DFT results

Ga2O2(SeO3) (Pbcm)
functional: r²SCAN+rVV10
average volume per atom: 13.7 Å³/atom

TiAu2 (I4/mmm), no spin
functional: r²SCAN
average volume per atom: 16.8 Å³/atom
experiment: TiAu2 (I4/mmm): volume 16.74 Å³/atom (diffraction)